{"compound": "FeCoPtNi", "space_group": "P2/m, no. 10", "method": "GGA-PBEsol", "a [Å]": 4.343, "b-axis lattice constant [Å]": 2.634, "lattice constant c [Å]": 4.401, "crystal density [g/cm3]": 12.76, "average nearest-neighbour interatomic distance [Å]": 2.539, "angle between the a and c axes of the conventional cell [°]": 107.7}
{"compound": "Hg3AsCl3", "space_group": "Pm", "method": "r²SCAN", "average volume per atom [Å^3/atom]": 29.9}
{"compound": "Ti5Nb", "space_group": "Amm2, no. 38", "method": "PET-OMat-S (machine-learned potential)", "average volume per atom [Å^3/atom]": 17.5}
{"compound": "Ruddlesden-Popper Ba2ZrO4", "space_group": "I4/mmm", "method": "GGA-PBEsol", "average volume per atom [Å^3/atom]": 16.6, "measured": "volume 17.16 Å³/atom (diffraction)"}
{"compound": "Nb3Au2", "space_group": "I4/mmm", "system": "+3% uniaxial strain along [001], other dimensions held", "method": "vdW-DF2", "DOS within ~0.2 eV of EF [states/eV per atom]": 0.761}
{"compound": "Zn2Hg2SeTe3", "space_group": "P3m1", "method": "Stillinger-Weber (force field)", "lowest ω_opt(Γ) (< 0 if imaginary) [cm-1]": 31.49}
{"compound": "Sr2RuFeO6", "space_group": "C2/m, no. 12", "system": "[100] axis strained uniaxially by -1%", "method": "GGA-PBEsol", "remark": "doubtful", "average volume per atom [Å^3/atom]": 11.4}
{"compound": "MnCu2Ga", "space_group": "Fm-3m, no. 225", "system": "initial space group I4/mmm", "method": "WC", "net magnetic moment μ [Bohr magnetons per atom]": 0.89}
{"compound": "GaBN2", "space_group": "P-6m2, no. 187", "method": "r2SCAN+D3(BJ)", "electron effective mass [m_0]": 0.63}
{"compound": "C18H8N4O2", "space_group": "C2/m", "system": "-2% uniaxial strain along [100]", "method": "r2SCAN+D3(BJ)", "calculated minimum vertical band gap [eV]": 1.782}
{"compound": "MnO4", "space_group": "P2/m, no. 10", "system": "↑↓↑↓ spin stacking of (001) planes", "method": "LDA", "net magnetic moment μ [Bohr magnetons per atom]": 0.00}
{"compound": "IrGa2Al6", "space_group": "P-62m, no. 189", "method": "SCAN", "remark": "doubtful: it includes the strain energy of another functional's geometry", "formation enthalpy [eV/atom]": -0.36}
{"compound": "Ni3AgSn2Sb", "space_group": "Cm, no. 8", "system": "at 4 GPa", "method": "r²SCAN", "a [Å]": 11.94, "b-axis lattice constant [Å]": 4.090, "lattice constant c [Å]": 4.998, "crystal density [g/cm3]": 9.141, "average nearest-neighbour interatomic distance [Å]": 2.514, "smallest first-neighbour distance of nickel [Å]": 2.469}
{"compound": "YInHf2O7", "space_group": "Imma, no. 74", "method": "r²SCAN", "calculated band gap [eV]": 1.78}
{"compound": "BaAs2Cl8", "space_group": "C2/m, no. 12", "method": "MN15", "calculated minimum vertical band gap [eV]": 5.639}
{"compound": "V8CrRe", "space_group": "C2/m, no. 12", "method": "r²SCAN", "DOS within ~0.2 eV of EF [states/eV per atom]": 1.239}